Simulation summary

cubic Sc3BiO6 in Ia-3, no. 206 was studied in DFT (r2SCAN), where its E_f equals -3.12 eV/atom.
Within DFT (r2SCAN), tetragonal Ti4O4N in I4/m, no. 87 is found to have an E_f of -2.76 eV/atom.
tetragonal Ca14NaB5N15 in P4/m, no. 83 was studied in DFT (r2SCAN), where its E_f equals -1.19 eV/atom.
Within r2SCAN+rVV10, Ir2Si3S3 in R-3 is found to have an E_f of -0.73 eV/atom.
monoclinic Ni6B5 in C2/c, no. 15 was studied in DFT (r2SCAN), where its E_f equals -0.26 eV/atom.
Within r2SCAN+rVV10, SrLuScGa2OS6 in P312 is found to have an E_f of -1.81 eV/atom.
tetragonal Al17Zn6LiTe32 in P-4, no. 81 was studied in hybrid DFT (HSE06), where its E_f equals -0.62 eV/atom.
ThMnAs2 in P-3m1 was studied in DFT (r2SCAN), where its E_f equals -0.88 eV/atom.
Within r2SCANh, monoclinic Cu12Bi12EuSr11S36 in Pm, no. 6 is found to have an E_f of -1.09 eV/atom.
Within r2SCAN0, triclinic W11OsAl8O48 in P1, no. 1 is found to have an E_f of -2.46 eV/atom.
Mg5Te4S in I-4m2 was studied in r2SCAN+rVV10, where its E_f equals -1.12 eV/atom.
Within hybrid DFT (HSE06), InGaN2 in P-4m2 is found to have an E_f of -0.19 eV/atom.
rhombohedral InYS2 in R-3m, no. 166 was studied in hybrid DFT (HSE06), where its E_f equals -1.56 eV/atom.
monoclinic Zr3TeO8 in P2_1, no. 4 was studied in DFT (r2SCAN), where its E_f equals -3.03 eV/atom.
Within DFT (r2SCAN), trigonal ZrPa2N3 in P-3m1, no. 164 is found to have an E_f of -1.82 eV/atom.
rhombohedral ordered GeTe0.25Se0.75 in R-3m, no. 166 was studied in r2SCAN+rVV10, where its E_f equals -0.19 eV/atom.
Within r2SCAN+rVV10, orthorhombic CdSmSrPSe2 in Pnma, no. 62 (no spin) is found to have an E_f of -1.59 eV/atom.
Within r2SCANh, triclinic Sn7Ge15IrO48P in P1, no. 1 is found to have an E_f of -1.75 eV/atom.
orthorhombic SnMnRu2 in Cmcm, no. 63 was studied in DFT (r2SCAN), where its E_f equals -0.17 eV/atom.
cubic SnGeClF3 in P2_13, no. 198 was studied in r2SCAN+rVV10, where its E_f equals -2.03 eV/atom.
Within DFT (r2SCAN), brownmillerite In2Sr2O5 is found to have an E_f of -2.36 eV/atom.
Within DFT (r2SCAN), orthorhombic BaB4O7 in Pmn2_1, no. 31 is found to have an E_f of -2.81 eV/atom.
monoclinic FeNd2NaO6 in P2_1, no. 4 was studied in r2SCAN+U, where its E_f equals -2.50 eV/atom.
hexagonal ZnNi2Mg3Ac3 in P-62m, no. 189 was studied in DFT (PBEsol), where its E_f equals -0.20 eV/atom.
Within DFT (r2SCAN), cubic AlCuLi2 in F-43m, no. 216 is found to have an E_f of -0.17 eV/atom.
Within DFT (r2SCAN), CeGe24Si11O72 in P2 is found to have an E_f of -2.15 eV/atom.
Within r2SCAN+rVV10, ilmenite-type TaLiO3 in R-3, no. 148 is found to have an E_f of -2.92 eV/atom. Experimentally, TaLiO3 (rhombohedral, R3c) has a formation enthalpy of -1416 kJ/mol, or -2.935 eV/atom (powder, 298 K, oxide melt solution calorimetry with thermochemical cycle).
monoclinic NbB3O6 in Pm, no. 6 was studied in DFT (r2SCAN), where its E_f equals -2.44 eV/atom.
Within r2SCAN+rVV10, rhombohedral Sn16Cu15Br in R-3m, no. 166 is found to have an E_f of -0.01 eV/atom.
Within r2SCAN+rVV10, monoclinic Al5InZn3Se12 in C2, no. 5 is found to have an E_f of -0.92 eV/atom.
Cs2MgS2 in Ibam was studied in r2SCAN+rVV10, where its E_f equals -1.55 eV/atom.
Within DFT (r2SCAN), LiZr2Zn3 in R-3m is found to have an E_f of -0.23 eV/atom.